DFT results

K2PtI6 (space group Fm-3m) was studied in HSE06@PBE, where its computed lowest direct bandgap equals 1.055 eV. As measured, K2PtI6 (P4/mnc) has an optical gap of 1.36 eV (powder).
CaMgAsI (space group Pmm2, orthorhombic) (+1.5% biaxial strain in the (001) plane) was studied in GW (G₀W₀@PBE), where its computed lowest direct bandgap equals 2.328 eV.
W₄S₃Se₅ (space group P3m1, trigonal) (P3m1 order with 15% unlike pairs) was studied in DFT (r2SCAN), where its computed lowest direct bandgap equals 1.401 eV.
An isolated sheet of WMoS₂Se₂ (+3.2% uniaxial strain along a shortest lattice vector, other dimensions held) was studied in DFT (PBE), where its computed lowest direct bandgap equals 1.358 eV.
Within GW (G₀W₀@PBE), InAlPSb (space group Pmm2, orthorhombic) is found to have a computed lowest direct bandgap of 0.656 eV.
Within PBEsol+D3(BJ), cubic CsPbBr3 (space group Pm-3m) (+4.5% shear strain between [110] and [001]) is found to have a computed lowest direct bandgap of 1.498 eV.
Within DFT (PBE), a sheet of GeSb2S4 (remark: doubtful: the gap is so narrow that the bands may be crossed or inverted) is found to have a computed lowest direct bandgap of 0.371 eV.
Within RPBE, Mg₂STe (space group P3m1, trigonal) is found to have a computed lowest direct bandgap of 1.657 eV.
Within PBE0, Zn₃CdSnSiO₈ (space group R3m, rhombohedral) is found to have a computed lowest direct bandgap of 3.563 eV.
HfSi2O6 (space group C222) was studied in DFT (PBE), where its computed lowest direct bandgap equals 5.185 eV.
PbHgSe₂ (space group R3m, rhombohedral) (on the lattice of PbHgTe2) was studied in GW (G₀W₀@PBE) (remark: doubtful: the gap is so narrow that the bands may be crossed or inverted), where its computed lowest direct bandgap equals 0.510 eV.
SrPbPI (space group R3m, rhombohedral) was studied in rev-vdW-DF2, where its computed lowest direct bandgap equals 1.612 eV.
CdCl₂ (space group Pnnm, orthorhombic) was studied in AM05, where its computed lowest direct bandgap equals 2.653 eV. As measured, CdCl2 (R-3m) has a band gap of 6.4 eV (single crystal, near-normal-incidence reflectance).
Within LDA+U, HfSnO₄ (space group Pnc2, orthorhombic) is found to have a computed lowest direct bandgap of 2.843 eV.
A sheet of Ga4N3Cl3 (+1% uniaxial strain along a shortest lattice vector) was studied in HSE06@PBE, where its computed lowest direct bandgap equals 3.872 eV.
Within DFT (PBEsol), Ba₂SrTi₃O₉ (space group P4mm, tetragonal) is found to have a computed lowest direct bandgap of 2.212 eV.
BaSnTi₂O₆ (space group P4/mmm, tetragonal) was studied in GW (G₀W₀@PBE), where its computed lowest direct bandgap equals 2.833 eV.
MgCd2ZnO4 (space group P3m1) was studied in hybrid DFT (HSE06), where its computed lowest direct bandgap equals 1.528 eV.
Within HSEsol, LuScSi₂O₇ (space group C2, monoclinic) (+5.4% shear strain between [010] and [001]) is found to have a computed lowest direct bandgap of 6.601 eV.
A sheet of SnTe was studied in HSE06@PBE, where its computed lowest direct bandgap equals 0.767 eV.
Within vdW-DF, BaSrZr₂O₆ (space group Fm3̄m, cubic) is found to have a computed lowest direct bandgap of 3.318 eV.
Within WC, wurtzite CuI (space group P63mc) (+1.6% uniaxial strain along [0001]) is found to have a computed lowest direct bandgap of 1.114 eV. Experiment gives unstrained CuI (F-43m) a band gap of 2.95 eV.
Na₂Cd₃Te₄ (space group P4̄3m, cubic) (on the lattice of Na2Mg3Te4) was studied in PBE0, where its computed lowest direct bandgap equals 2.602 eV.
Within DFT (PBE), Ag₃AsSe₃ (space group R3c, rhombohedral) is found to have a computed lowest direct bandgap of 0.902 eV.